DFT results

## vanadium dioxide [I4$_1$/amd, tetragonal]
r2SCAN+U results
compression modulus: 171 GPa
experimental value: VO2 (monoclinic M1, P21/c): bulk modulus = 194 GPa (single crystal, 300 K, single-crystal XRD equation of state)

## Ca2Pd3Ge [R-3m]
r2SCAN results
compression modulus: 99 GPa

## RbTlFeCrVO$_5$(PO$_4$) [C2/m, monoclinic]
r2SCAN+U results
compression modulus: 45 GPa

## norbergite-type Fe$_3$BO$_6$
r2SCAN+U results
compression modulus: 197 GPa

## Ni$_2$Pd$_6$B [Pmmm, orthorhombic]
PBEsol results
compression modulus: 201 GPa

## GaMoO3 [P63/mmc]
r2SCAN+U results
compression modulus: 211 GPa

## Ba$_2$Ni$_2$O$_5$ [I4$_1$/amd, tetragonal]
r2SCAN results
compression modulus: 89 GPa

## V$_6$WO$_{12}$ [R-3, rhombohedral]
r2SCAN results
compression modulus: 205 GPa

## MgCd$_2$FeSn$_2$O$_8$ [P222$_1$, orthorhombic]
r2SCAN+U results
compression modulus: 146 GPa

## Pd3Tl [P63/mmc]
LDA results
compression modulus: 183 GPa

## Ca₂ZnIrO₆ [P2₁/c, monoclinic]
r2SCAN results
compression modulus: 153 GPa

## LuCoC [P4/mmm, tetragonal]
r2SCAN results
compression modulus: 145 GPa

## potassium oxide [Fd-3m, cubic]
r2SCAN results
compression modulus: 11 GPa

## Fe3VO6 [Ibca]
r2SCAN+U results
compression modulus: 203 GPa

## Li$_7$MgMn$_6$Se$_7$Br$_7$ [P3, trigonal]
r2SCAN+U+rVV10 results
compression modulus: 34 GPa

## Ti$_2$Mn$_3$Ge [P6$_3$/mmc, hexagonal]
r2SCAN results
compression modulus: 95 GPa

## NaI [P63/mmc]
r2SCAN results
compression modulus: 17 GPa
experimental value: NaI (rocksalt, Fm-3m): bulk modulus = 15.1 GPa (293 K)

## Zn4Te3Se [P-43m]
r2SCAN results
compression modulus: 53 GPa

## CsMoN2 [Fd-3m]
r2SCAN results
compression modulus: 115 GPa

## CuNiF$_8$ [C2/m, monoclinic]
r2SCAN results
compression modulus: 29 GPa

## MgTi3C2 [P63/mmc]
r2SCAN results
compression modulus: 127 GPa

## Li(CF4)2(PF6) [P-1]
r2SCAN+rVV10 results
compression modulus: 12 GPa

## titanium borate [C2/c, monoclinic]
r2SCAN results
compression modulus: 192 GPa

## Ta$_3$Fe$_3$Co$_3$ZnAl$_2$ [Imm2, orthorhombic]
r2SCAN results
compression modulus: 184 GPa